Computed values

Q: What does DFT (PBEsol) give for NaInZrF6 (P312) (on the lattice of NaInTiF6)?
A: The lowest optical phonon at the zone centre (negative if imaginary) is 34.62 cm⁻¹, the mean electronic relative permittivity is 2.577, the long-wavelength refractive index (mean over directions) is 1.605 and the birefringence (extraordinary less ordinary index) is 0.030.

Task: estimate the r2SCAN meta-GGA result for orthorhombic indium gallium phosphide (InGaP₂) (Pmc2₁).
Answer: energy of formation -0.42 eV/atom

Task: estimate the DFT-LDA result for tetragonal FeRh₃Al₂ intermetallic (P4/mmm) (-1.5% uniaxial strain along [100]).
Answer: density of states within about 0.2 eV of the Fermi level 0.528 states/eV per atom, spin polarisation near the Fermi level -62.66 % and largest spin moment on one atom 3.014 μB

Q: What does DFT (PBEsol) give for Ga4AlAs5 (I-4)?
A: The longitudinal speed of sound in a polycrystal is 5.041 km/s, the transverse speed of sound in a polycrystal is 2.918 km/s and the elastic Debye temperature is 340.5 K.

Q: What does r2SCAN meta-GGA give for orthorhombic Nb₄Cu intermetallic (Fmmm) (on the lattice of Nb4Au) (remark: without LO-TO splitting)?
A: The top optical phonon is 186 cm-1.

Task: estimate the DFT (PBEsol) result for orthorhombic Ru₅Cu₃ intermetallic (Amm2).
Answer: phonon-limited resistivity at 300 K 49.6 μΩ cm

Q: What does r2SCAN meta-GGA give for orthorhombic Ga₃AlP₂Sb₂ (Cmm2)?
A: The hole mass (harmonic mean over directions) is 0.168 m_e.

Q: What does HSE06 hybrid DFT give for tetragonal SrCa₂Zn₃ intermetallic (P4/mmm)?
A: The density of states within about 0.2 eV of the Fermi level is 0.655 states/eV per atom.

Q: What does optB88-vdW give for rhombohedral Ca₂Ag₃Sn intermetallic (R3̄m)?
A: The density of states within about 0.2 eV of the Fermi level is 0.502 states/eV per atom.

Task: estimate the TASK result for rhombohedral barium nickel oxide (Ba₃NiO₄) (R3̄c).
Answer: largest spin moment on one atom 1.432 μB

Task: estimate the DFT-LDA result for monoclinic K₂Cd₂OSe₂ (C2/m).
Answer: mean electron mass 0.18 m_e

Experimentally, Sb2Se2Te (R3m) has a volume of 28.79 Å³/atom (diffraction).
Q: What does r2SCAN+D4 give for rhombohedral Sb₂Se₂Te (R3̄m)?
A: The volume is 29.0 Å³/atom.

Q: What does SevenNet-l3i5 (machine-learned potential) give for rhombohedral tantalum vanadium molybdenum oxide (TaV₂MoO₆) (R3) (at 5 GPa) (remark: without LO-TO splitting)?
A: The top optical phonon is 701 cm-1.

Q: What does r2SCAN meta-GGA give for orthorhombic titanium platinum nickel silicide (Ti₂PtNiSi₂) (Pmn2₁)?
A: The energy of formation is -0.97 eV/atom.

Task: estimate the HSE06 hybrid DFT result for Ga2Al3As5 (Cm) (-0.8% uniaxial strain along [100]).
Answer: lowest optical phonon at the zone centre (negative if imaginary) 75.76 cm⁻¹

Q: What does DFT-LDA give for AuBe5-type ZrNi5 (F-43m)?
A: The density of states within about 0.2 eV of the Fermi level is 1.193 states/eV per atom and the largest spin moment on one atom is 0.000 μB.